Within DFT-r2SCAN, Ga2InN3 (space group I-4m2) is found to have a calculated direct gap E_g,dir of 1.022 eV.

PtZrHf2S8 (space group C2/m) was studied in DFT-PBEsol, where its bulk modulus B equals 43 GPa.

VCrC (space group P3m1) was studied in rMS-RPBEl, where its density of states within about 0.2 eV of the Fermi energy equals 0.559 states/eV per atom and its mean Fermi speed equals 3.570 10⁵ m/s.

WNb2B6 (space group R-3m) was studied in DFT-PBEsol, where its bulk modulus B equals 313 GPa.

Within DFT-HSE06, MgZrCo (space group Cmcm) (at 9 GPa) is found to have a mean atomic volume of 16.6 Å^3/atom.

Measurements on unstrained Nb2O5 (C2/m) find a volume of 14.64 Å³/atom (diffraction). R-Nb2O5 (-3% [001] uniaxial strain) was studied in rVV10, where its mean atomic volume equals 14.1 Å^3/atom.

CuAgZr4 (space group I422) was studied in DFT-r2SCAN, where its mean atomic volume equals 20.2 Å^3/atom.

Within DD-r2SCANH, Te2SeSO8 (space group Cm) (+3% biaxial strain in (010), no Poisson relaxation) is found to have a calculated direct gap E_g,dir of 5.397 eV.

Within DFT-PBEsol, Ag2KCs3P2 (space group Pm) is found to have a mean atomic volume of 32.0 Å^3/atom.

Ba5SeS3Te (space group Cm) was studied in DFT-PBEsol, where its mean atomic volume equals 34.4 Å^3/atom.

TiBa2S2Te2 (space group I4/mmm) was studied in SevenNet-l3i5 (machine-learned potential), where its mean atomic volume equals 30.1 Å^3/atom.

N2S3O (space group Cc) was studied in PBEsol+D3, where its calculated direct gap E_g,dir equals 2.023 eV.

Within DFT-r2SCAN, InAuTe2 (space group I-42d) is found to have a ΔH_f of -0.30 eV atom⁻¹.

Within PBEsol+DMFT, Co4Ir (space group R-3m) is found to have a largest screened d-shell local moment in the paramagnetic phase of 0.914 μB, an instantaneous d-shell moment (maximum over sites) of 1.674 μB and a m*/m_band of 2.244.

Within DFT-PBEsol, MgTiRu2 (space group P4/mmm) is found to have a Debye temperature (elastic) of 427.9 K.

Within PET-OMAD-S (machine-learned potential), AlGaNSb (space group Pmc21) is found to have a bulk modulus B of 85 GPa.